Computed values

Ga₃Pd₂Ca (P6/mmm, hexagonal) was studied in BLYP, where its V/N equals 19.4 Å³/atom.

γ-Si₃N₄ (Fd3̄m, cubic) was studied in PET-OMat-S (machine-learned potential), where its V/N equals 8.4 Å³/atom. Experimentally, Si3N4 (P63/m) has a volume of 10.40 Å³/atom (295 K, diffraction).

Within SCAN, Al₃Ca₄LiN₆ (Im3̄m, cubic) is found to have a V/N of 15.8 Å³/atom.

Within OFR2, NbWPd2 (Pmmm) is found to have a V/N of 15.4 Å³/atom.

AuAg₂Hf (I4/mmm, tetragonal) was studied in MACE-MPA-0 (machine-learned potential), where its V/N equals 18.2 Å³/atom.

CuAlSn2O6 (R3) (at 4 GPa) was studied in PBEsol, where its V/N equals 10.7 Å³/atom.

Within PBEsol, In2Al2NP3 (Amm2) is found to have a V/N of 19.8 Å³/atom.

Within HSE06, RhW₂ (Fd3̄m, cubic) is found to have a V/N of 15.9 Å³/atom.

Within PBEsol, In3Ga3As4Bi2 (P3m1) is found to have a V/N of 28.4 Å³/atom.

Within MS-PBEl, TiTaAl6 (P4/mmm) is found to have a V/N of 15.9 Å³/atom.

CdCu₂SiSTe₂Se (Cm, monoclinic) was studied in AM05, where its V/N equals 24.2 Å³/atom.

ordered W₀.₅Mo₀.₅Rh (P4/mmm, tetragonal) was studied in HSE06, where its V/N equals 14.3 Å³/atom.

Within LDA, ordered Zr₀.₅Ti₀.₅As (R3̄m, rhombohedral) is found to have a V/N of 17.8 Å³/atom.

AlGaNAs (P3m1, trigonal) (pressurized to 6 GPa) was studied in PET-OMat-S (machine-learned potential), where its V/N equals 16.0 Å³/atom.

fluorite ThO₂ was studied in PET-MAD-S 1.6+D3(BJ) (machine-learned potential), where its V/N equals 14.5 Å³/atom. In experiments on it, the volume is 14.63 Å³/atom (diffraction).

SnB₂ZrS₃O₃ (P1, triclinic) was studied in PBE0-1/3, where its V/N equals 18.1 Å³/atom.